## alpha-MoSi2 in I4/mmm
r2SCAN results
resistivity at 300 K of a square wire 8 nm wide in r2SCAN, with any correction for spin-orbit coupling: 26.6 μΩ cm
Drude lifetime of the electrons at 300 K in r2SCAN, with any correction for spin-orbit coupling: 63.0 fs
phonon-limited resistivity at 77 K by Ziman's formula: 1.03 μΩ cm
plasma energy in r2SCAN, with any correction for spin-orbit coupling: 2.31 eV
rise of the phonon-limited resistivity with temperature at 300 K in r2SCAN, with any correction for spin-orbit coupling: 0.433 % per K
ratio of the highest to the lowest resistivity by direction in r2SCAN, with any correction for spin-orbit coupling: 1.44

## orthorhombic Y2Ni2Hg in Cmmm, orthorhombic
r²SCAN, quasi-harmonic to first order results
mean linear thermal expansion at 300 K by r2SCAN: 13.17 10⁻⁶/K
mean linear thermal expansion from 300 to 1000 K by r2SCAN: 13.6 10⁻⁶/K
mean Grüneisen parameter at 300 K by r2SCAN: 1.63
thermal pressure coefficient at 300 K by r2SCAN: 3.33 MPa/K

## monoclinic Ag2ZrTe3 in C2/m, monoclinic
r2SCAN results
electron-phonon coupling λ with 0.1 holes per atom in r2SCAN: 0.33
logarithmic mean energy of the phonons that couple with 0.1 holes per atom in r2SCAN: 7.6 meV
superconducting temperature by anisotropic theory with 0.1 holes per atom in r2SCAN: 0.1 K
superconducting temperature with 0.1 holes per atom in r2SCAN: 0.0 K

## monoclinic SrMg3Ga in P21/m, monoclinic
r2SCAN results
product of λ and the phonons' mean square energy in r2SCAN, with any correction for spin-orbit coupling: 102 meV²
logarithmic mean energy of the phonons that couple in r2SCAN, with any correction for spin-orbit coupling: 14.1 meV

## tetragonal Te5O4F22 in I41/a, tetragonal
r2SCAN results
magnetic moment: 0.00 μB per atom

## tetragonal Pd4Cu3Al2 in I4/mmm, tetragonal, (001) surface plane
r2SCAN results
surface energy: 1.69 J/m²

## monoclinic Cu2MgSiSe3S in Cm, monoclinic, (001) surface plane
r²SCAN+rVV10 results
remark: may be polar
surface energy: 1.15 J/m²

## tetragonal AgGa5S8 in P-42m, tetragonal
HSE06 results
formation energy: -0.74 eV per atom

## HfTeO5 in C2/c
r²SCAN+rVV10 results
magnetic moment: 0.00 μB per atom

## monoclinic Ba2GeSi3O10 in P21, monoclinic
r2SCAN results
shear modulus: 33 GPa
Young's modulus: 83 GPa

## tetragonal Ca2PrZn in I4/mmm, tetragonal, (100) surface plane
r²SCAN+rVV10 results
work function: 2.97 eV

## orthorhombic La3BiO6 in Cmcm, orthorhombic
Slack's formula on r²SCAN's elastic constants results
lattice thermal conductivity at 300 K by Slack's formula: 2.27 W/(m K)

## In2Ga in C2/m
r²SCAN+rVV10 results
magnetic moment: 0.00 μB per atom

## orthorhombic Ca2PtN2 in Immm, orthorhombic, (010) surface plane
r2SCAN results
surface energy: 1.08 J/m²

## InSbTe3 in P2/m
r²SCAN+rVV10 results
density: 6.44 g/cm³
energy above competing phases: 17 meV/atom
cohesive energy: 2.85 eV/atom
states at Fermi level: 0.30 per eV per atom

## rhombohedral SrCa2CdO4 in R-3m, rhombohedral, temperature: 300
r2SCAN results
lattice thermal conductivity in its best direction at 300 K by the Boltzmann equation in r2SCAN: 7.72 W/(m K)
mean lattice thermal conductivity with one isotope of each element at 300 K by the Boltzmann equation in r2SCAN: 6.89 W/(m K)
share of the heat-carrying phonons' scattering that is by four-phonon collisions in r2SCAN at 300 K: 10.1 %
free path beyond which half of the heat is carried at 300 K by the Boltzmann equation in r2SCAN: 17.8 nm
lattice thermal conductivity along a at 300 K by the Boltzmann equation in r2SCAN: 7.72 W/(m K)
lattice thermal conductivity along b at 300 K by the Boltzmann equation in r2SCAN: 7.72 W/(m K)

## Cd2Ge2AsP3 in C2
r²SCAN+rVV10 results
density: 4.89 g/cm³
energy above competing phases: 3 meV/atom
cohesive energy: 3.21 eV/atom

## monoclinic dicobalt diphosphate (Co2P2O7) in P21/c, monoclinic
Boltzmann equation in r²SCAN+U results
share of the lattice thermal conductivity that is tunnelling between modes at 300 K by the Boltzmann equation in r2SCAN+U: 31.62 %
mean width of the phonons, as a share of their frequency, in r2SCAN+U at 300 K: 6.2 %

## orthorhombic dysprosium indate (DyInO3) in Pnma, orthorhombic
HSE06 results
remark: 4f moments left out
magnetic moment: 0.00 μB per atom

## LaYO2(O2) in P21/m
r²SCAN0 results
magnetic moment: 0.00 μB per atom

## triclinic CuNi3O6 in P-1, triclinic, double counting: fixed, bands: r2scan, kelvin: 600, wavelength: 5000
r²SCAN+DMFT at 600 K with no U on the anions and a fixed double counting, paramagnetic, from the conductivity under 0.5 eV results
plasma energy of the conductivity under 0.5 eV by DMFT: 2.49 eV

## orthorhombic Mg2Pd5Al in Pbam, orthorhombic, (031) surface plane
r2SCAN results
surface energy: 1.60 J/m²

## TiTa2Nb2 in C2/m
r2SCAN results
volume: 17.8 Å³ per atom

## orthorhombic LiBa3Ti5Ta3O21 in Cmc21, orthorhombic, (110) surface plane
r2SCAN results
surface energy: 1.19 J/m²

## cubic In3AlP4 in P-43m, cubic
r2SCAN results
lattice thermal conductivity along a at 300 K by the Boltzmann equation in r2SCAN: 37.94 W/(m K)
lattice thermal conductivity along b at 300 K by the Boltzmann equation in r2SCAN: 37.94 W/(m K)
lattice thermal conductivity along c at 300 K by the Boltzmann equation in r2SCAN: 37.94 W/(m K)
free path beyond which half of the heat is carried at 300 K by the Boltzmann equation in r2SCAN: 420.8 nm
mean lattice thermal conductivity with one isotope of each element at 300 K by the Boltzmann equation in r2SCAN: 38.20 W/(m K)
share of the heat-carrying phonons' scattering that is by four-phonon collisions at 300 K by the Boltzmann equation in r2SCAN: 17.3 %

## rhombohedral Mg3WO6 in R-3, rhombohedral, (01-12) surface plane
r2SCAN results
surface energy: 1.17 J/m²

## rhombohedral CuTaO3 in R-3c, rhombohedral
HSE06 results
calculated band gap: 2.20 eV
measured: band gap 2.23 eV (powder, diffuse reflectance)

## C2H5N3S2 in P21/c
r²SCAN+rVV10 results
bulk modulus: 13 GPa

## InSb(P2O7)2 in Pna21
r2SCAN results
Debye mean of the sound speeds: 4.01 km/s
highest sound speed in any direction: 6.66 km/s
lowest sound speed in any direction: 3.27 km/s
acoustic impedance of a polycrystal: 22.2 MRayl
least lattice thermal conductivity at 300 K by Cahill's model: 1.14 W/(m K)

## AgCuIn2Se4 in I-4
r²SCAN+rVV10 results
lattice thermal conductivity along a at 300 K by the Boltzmann equation in r2SCAN: 1.89 W/(m K)
lattice thermal conductivity along b at 300 K by the Boltzmann equation in r2SCAN: 1.89 W/(m K)
lattice thermal conductivity along c at 300 K by the Boltzmann equation in r2SCAN: 1.65 W/(m K)
free path beyond which half of the heat is carried at 300 K by the Boltzmann equation in r2SCAN: 59.8 nm
mean lattice thermal conductivity with one isotope of each element at 300 K by the Boltzmann equation in r2SCAN: 1.82 W/(m K)
share of the heat-carrying phonons' scattering that is by four-phonon collisions at 300 K by the Boltzmann equation in r2SCAN: 34.7 %

## LiInO2 in I41/amd, (001) surface
r²SCAN+rVV10 results
surface energy: 1.13 J/m²

## orthorhombic NaTa3O8 in Ibam, orthorhombic, temperature: 300, mass of: Na, mass: 107.9
Boltzmann equation in r²SCAN, with Na's mass set to 107.9 results
share of the lattice thermal conductivity that is tunnelling between modes at 300 K by the Boltzmann equation in r2SCAN, with one element's mass changed: 26.77 %
share of the heat-carrying phonons' scattering that is by four-phonon collisions at 300 K by the Boltzmann equation in r2SCAN, with one element's mass changed: 14.5 %
free path beyond which half of the heat is carried at 300 K by the Boltzmann equation in r2SCAN, with one element's mass changed: 3.0 nm
lattice thermal conductivity along a at 300 K by the Boltzmann equation in r2SCAN, with one element's mass changed: 3.55 W/(m K)
lattice thermal conductivity along b at 300 K by the Boltzmann equation in r2SCAN, with one element's mass changed: 2.25 W/(m K)
lattice thermal conductivity along c at 300 K by the Boltzmann equation in r2SCAN, with one element's mass changed: 2.30 W/(m K)